Simulation summary

* 3R-AgFeO2: r2SCAN+U+rVV10 V/N 12 Å³/atom; vs measured: volume 12.39 Å³/atom (diffraction)
* AgMg2AlTe4 [I-4]: r²SCAN V/N 32 Å³/atom
* O2PbZr2 [#139]: r²SCAN V/N 16 Å³/atom
* Sr2ZnSi3 [Imm2]: r²SCAN V/N 23 Å³/atom
* Si2Ta [#139]: r²SCAN V/N 14 Å³/atom; vs measured: Si2Ta (P6422): volume 14.47 Å³/atom (diffraction)
* Ca4Nb2O9 [#165]: r²SCAN V/N 13 Å³/atom
* As7Er2Ni12 [#174]: r²SCAN V/N 13 Å³/atom; vs measured: volume 13.69 Å³/atom (diffraction)
* C3Fe17Gd2 [#166]: r²SCAN V/N 13 Å³/atom
* AgK2NbS4 [#70]: r²SCAN V/N 28 Å³/atom; vs measured: volume 27.62 Å³/atom (diffraction)
* Au4InSb3 [Cmmm]: r2SCAN+rVV10 V/N 23 Å³/atom
* bcc Ba: HSE V/N 67 Å³/atom; vs measured: volume 63.44 Å³/atom (300 K, diffraction)
* Li4Fe(P3O9)2·4H2O [P-1]: r2SCAN+U V/N 11 Å³/atom
* GeV5 [#65]: r²SCAN V/N 13 Å³/atom
* N6Ti3W [#36]: r²SCAN V/N 11 Å³/atom
* Co4Fe3Si [#139]: r²SCAN V/N 11 Å³/atom
* CdSb2Sr [#129]: r²SCAN V/N 30 Å³/atom
* Al2COTi4 [#164]: r²SCAN V/N 13 Å³/atom
* La4N2O [#166]: GGA-PBEsol V/N 20 Å³/atom
* FeO3Tl [#62]: r2SCAN+U V/N 11 Å³/atom; vs measured: volume 11.28 Å³/atom (diffraction)
* RhSnY [#189]: r²SCAN V/N 21 Å³/atom
* rutile FeF2 [P42/mnm]: r2SCAN+U V/N 12 Å³/atom; vs measured: volume 12.17 Å³/atom (diffraction)
* BaBe2N2 [#140]: r²SCAN V/N 13 Å³/atom
* Bi2SnTe4 [#166]: HSE06+D3 V/N 32 Å³/atom
* B2CoIr5Mg2 [#127]: r²SCAN V/N 13 Å³/atom
* CaZnTeSe [P3m1]: r2SCAN+rVV10 V/N 28 Å³/atom
* CsTbTe4 [#125]: r²SCAN V/N 38 Å³/atom
* β-Si2Sr [#141]: r²SCAN V/N 23 Å³/atom; vs measured: volume 22.63 Å³/atom (diffraction)
* Br6FeIr [#5]: r2SCAN+U+rVV10 V/N 27 Å³/atom
* tetragonal CoO6OsSr2: r²SCAN V/N 12 Å³/atom
* As2CaNiO7 [#2]: r2SCAN+U V/N 12 Å³/atom
* CrMnO4 [#63]: r2SCAN+U V/N 13 Å³/atom; vs measured: volume 12.84 Å³/atom (298 K, diffraction)
* MnPt7 [#123]: r²SCAN V/N 15 Å³/atom